DFT results

K₂AuZn (space group R3m) / r2SCAN+rVV10 / average volume per atom 37.9 Å³/atom
Sc2C (space group R-3m) / DFT-r2SCAN / average volume per atom 17.7 Å³/atom
SrLaGaO₄ (strontium lanthanum gallate) (space group P2₁2₁2₁) / DFT-r2SCAN / average volume per atom 14.8 Å³/atom
Y₆In₃O (space group Cmc2₁) / DFT-r2SCAN / average volume per atom 27.3 Å³/atom
Hf₂MoIn (space group Fm-3m) / DFT-r2SCAN / average volume per atom 19.7 Å³/atom
ScHf₃Si₄ (space group Pm) / DFT-r2SCAN / average volume per atom 17.1 Å³/atom
SrGe₄O₉ (space group C2) / DFT-r2SCAN / average volume per atom 12.5 Å³/atom [experiment: SrGe4O9 (P321): volume = 12.60 Å³/atom (293 K, diffraction)]
Tm₂Te₅ (space group Cmcm) / r2SCAN+rVV10 / average volume per atom 28.7 Å³/atom
CaMgSb (space group P4/nmm) / r2SCAN+rVV10 / average volume per atom 26.6 Å³/atom
Sc₃₁MoAg₃₂ (space group Im-3m) / DFT-r2SCAN / average volume per atom 19.8 Å³/atom
ScGa₃S₆ (space group R3) / DFT-r2SCAN / average volume per atom 19.0 Å³/atom
Ho₂Mn₂O₇ (space group Fd-3m) / DFT-r2SCAN / average volume per atom 10.9 Å³/atom
CoSi₃P₃ (space group P2₁) / DFT-r2SCAN / average volume per atom 15.3 Å³/atom
Zr₈Si (space group I4/mmm) / DFT-r2SCAN / average volume per atom 21.8 Å³/atom
Bi₄MnFe₃O₁₂ (space group P1) / r2SCAN+rVV10 / average volume per atom 12.2 Å³/atom
PbY₅Te₄ (space group I4/m) / DFT-r2SCAN / average volume per atom 29.8 Å³/atom